First-principles data

Crystal	Space group	Theory	Polycrystalline shear modulus G [GPa]	Orientation-averaged Young's modulus [GPa]	Isotropic Poisson ratio ν	Elastic constant C11 [GPa]	Elastic constant C12 [GPa]	Elastic constant C13 [GPa]	observed
rutile MgF2	P42/mnm	rVV10	50.3	129	0.282	133	90.8	62.1	shear modulus 53.9 GPa, Young's modulus 140 GPa (single crystal), Poisson's ratio 0.269, C11 138 GPa (single crystal), C12 87 GPa (tetragonal, single crystal, 298 K), C13 63.5 GPa (298 K, ultrasonic pulse superposition)